{"formula": "MoRuN (molybdenum ruthenium nitride)", "sg": "I-4m2", "case": "P = 12 GPa", "xc": "DFT (r2SCAN)", "unit-cell edge length a [Å]": 4.106, "lattice constant c [Å]": 8.023, "ρ [g/cm^3]": 10.36, "average nearest-neighbor distance ⟨dNN⟩ [Å]": 2.049, "smallest first-neighbour distance of ruthenium [Å]": 2.058, "first-shell Ru bond distance (max.) [Å]": 2.146}
{"formula": "W3NbS7Se", "sg": "P3m1", "xc": "DFT (LDA)", "remark": "doubtful: it includes the strain energy of another functional's geometry", "formation energy per atom [eV atom⁻¹]": -1.02}
{"formula": "vanadia", "sg": "C2/c", "case": "fixed Nb2O5 cell", "xc": "mBJ", "calculated minimum direct band gap [eV]": 2.973, "lab value": "unstrained V2O5 (Pmmn): smallest direct gap = 2.3 eV (powder, diffuse reflectance)"}
{"formula": "CrTi2TaC4", "sg": "Cmmm", "case": "-1% uniaxial strain along [001]", "xc": "DFT (PBE)", "V/N [Å³ per atom]": 10.0}
{"formula": "SrPbSn2O6", "sg": "Pmm2", "xc": "PBE+U", "remark": "doubtful", "harmonic average of the effective mass of holes over crystal directions [mₑ]": 1.701}
{"formula": "PbCu2O3 (lead copper oxide)", "sg": "Cmmm", "xc": "PET-OMat-S (machine-learned potential)", "Voigt–Reuss–Hill shear modulus [GPa]": 37.39, "Young's modulus E in the Hill approximation [GPa]": 99.64, "Poisson's ratio νH in the Hill approximation": 0.333, "isotropic aggregate VP [km s⁻¹]": 4.447, "polycrystalline transverse sound velocity [km s⁻¹]": 2.227, "θD from elastic constants [K]": 308.3}
{"formula": "RbSn2P3O12", "sg": "R-3", "xc": "DFT (PBEsol)", "V/N [Å³ per atom]": 13.5, "lab value": "volume = 13.39 Å³/atom (293 K, diffraction)"}
{"formula": "HfWO5", "sg": "Pmc21", "xc": "PET-OMAD-S (machine-learned potential)", "V/N [Å³ per atom]": 16.9}
{"formula": "AgRb2PO4", "sg": "P21/m", "xc": "DFT (PBE)", "calculated minimum direct band gap [eV]": 2.295}
{"formula": "δ-caesium lead iodide", "sg": "Pnma", "xc": "SevenNet-l3i5 (machine-learned potential)", "V/N [Å³ per atom]": 48.6, "lab value": "volume = 44.39 Å³/atom (293 K, diffraction)"}
{"formula": "intermetallic Ni3Fe", "sg": "R-3m", "xc": "DFT (PBE)", "electronic DOS in a window of about ±0.2 eV centered on the Fermi energy [states/eV per atom]": 1.181, "average Fermi velocity [10⁵ m/s]": 2.747, "spin polarization ratio near the Fermi energy [%]": -65.41, "maximum local spin moment [μB]": 2.449, "lab value": "Ni3Fe (Cu3Au type, Pm-3m): ordered moment = 2.99 μB (for Fe, ordered state)"}
{"formula": "ordered YSc0.5In0.5N2", "sg": "I-4m2", "case": "+3% isotropic strain within the (001) plane", "xc": "DFT (PBE)", "wavenumber of the lowest-lying optical phonon at the Brillouin zone centre (negative if imaginary) [cm^-1]": -145.1}
{"formula": "Ga6TeSe2S3", "case": "sheet, +0.8% uniaxial strain along the shortest lattice vector", "xc": "r2SCAN+D3(BJ)", "calculated bandgap [eV]": 2.27}
{"formula": "SnScGeSbSe5", "sg": "P3m1", "case": "-1% isotropic strain within the (0001) plane", "xc": "rVV10", "unit-cell edge length a [Å]": 4.033, "lattice constant c [Å]": 16.56, "ρ [g/cm^3]": 5.359, "average nearest-neighbor distance ⟨dNN⟩ [Å]": 2.808, "smallest first-neighbour distance of germanium [Å]": 2.794, "first-shell Ge bond distance (max.) [Å]": 2.957}
{"formula": "CGSe", "sg": "Pmn21", "case": "-1% isotropic strain within the (100) plane", "xc": "DFT (LDA)", "first-shell Ga bond distance (max.) [Å]": 2.484, "strain perpendicular to the (100) plane [%]": 0.913}
{"formula": "KLaTi2O6 (potassium lanthanum titanium oxide)", "sg": "Fm-3m", "xc": "DFT (PBEsol)", "wavenumber of the lowest-lying optical phonon at the Brillouin zone centre (negative if imaginary) [cm^-1]": -162.1, "relative permittivity εr (electronic contribution, averaged over directions)": 6.758, "n∞ (orientational average)": 2.599, "birefringence (ne − no)": 0.000}
{"formula": "WVO4 (tungsten vanadium oxide)", "sg": "Cmmm", "case": "ε_[010] = -0.5%, uniaxial", "xc": "DFT (PBE)", "unit-cell edge length a [Å]": 6.643, "cell length b [Å]": 6.818, "lattice constant c [Å]": 2.869, "ρ [g/cm^3]": 7.637, "average nearest-neighbor distance ⟨dNN⟩ [Å]": 1.962, "smallest first-neighbour distance of oxygen [Å]": 1.941}
{"formula": "intermetallic RuCoSnAl", "sg": "P4mm", "case": "-1% isotropic strain within the (001) plane", "xc": "DFT (PBEsol)", "net magnetization [μB/atom]": 0.06}
{"formula": "KBaI3 (potassium barium iodide)", "sg": "R-3", "xc": "HSE06@PBE", "calculated bandgap [eV]": 5.02}
{"formula": "arsenous iodide", "sg": "P-31m", "xc": "rev-vdW-DF2", "formation energy per atom [eV atom⁻¹]": -0.53, "lab value": "AsI3 (R-3): formation enthalpy = -14 kcal/mol"}
{"formula": "diaspore (HAlO2)", "xc": "SevenNet-0 (machine-learned potential)", "V/N [Å³ per atom]": 7.5, "lab value": "volume = 7.37 Å³/atom (diffraction)"}
{"formula": "ordered Ga0.25Al0.75N", "sg": "Pm", "case": "-1% isotropic strain within the (010) plane", "xc": "DFT (PBEsol)", "unit-cell edge length a [Å]": 4.993, "cell length b [Å]": 3.151, "lattice constant c [Å]": 5.364, "ρ [g/cm^3]": 4.066, "average nearest-neighbor distance ⟨dNN⟩ [Å]": 1.888, "smallest first-neighbour distance of nitrogen [Å]": 1.871}
{"formula": "ordered In0.25Ga0.75Se0.75S0.25", "sg": "P3m1", "case": "P = 1.5 GPa", "xc": "GLLB-SC", "harmonic average of the effective mass of holes over crystal directions [mₑ]": 0.292}
{"formula": "ordered Sn0.2Si0.8C", "sg": "Imm2", "case": "+1% biaxial (001) strain at constant perpendicular cell length", "xc": "DFT (PBEsol)", "harmonic average of the effective mass of holes over crystal directions [mₑ]": 0.591, "elastic strain energy [meV per atom]": 3.220, "direction-averaged in-plane stress σip (positive for tension) [GPa]": 4.576}
{"formula": "yttrium orthoniobate", "sg": "I-4m2", "case": "ε_[110] = +2%, uniaxial", "xc": "DFT (PBEsol)", "remark": "doubtful", "conduction-band effective mass [mₑ]": 0.46}
{"formula": "vacancy-ordered double perovskite rubidium hexabromostannate(IV)", "case": "P = 2 GPa", "xc": "DFT (PBEsol)", "remark": "doubtful", "static dielectric constant": 7.4}
{"formula": "NaCrSe2 (sodium chromium selenide)", "sg": "R-3m", "xc": "DFT (LDA)", "calculated bandgap [eV]": 0.61}
{"formula": "Hg2OI", "sg": "C2/c", "case": "ε_[100] = -0.8%, uniaxial", "xc": "PBE+D3(BJ)", "first-shell O bond distance (max.) [Å]": 2.159, "mean transverse strain ε_trans [%]": 0.427}
{"formula": "ordered Ga0.75Al0.25N", "sg": "Pm", "xc": "GLLB-SC", "conduction-band effective mass [mₑ]": 0.22}
{"formula": "intermetallic AuInSn3", "sg": "Cc", "xc": "revPBE", "V/N [Å³ per atom]": 27.2}
{"formula": "PbTi2SnO6 (lead titanium tin oxide)", "sg": "P4/mmm", "xc": "DFT (PBEsol)", "calculated minimum direct band gap [eV]": 1.223}
{"formula": "MoReSe4 (molybdenum rhenium selenide)", "case": "sheet", "xc": "DFT (PBEsol)", "electronic DOS in a window of about ±0.2 eV centered on the Fermi energy [states/eV per atom]": 0.468}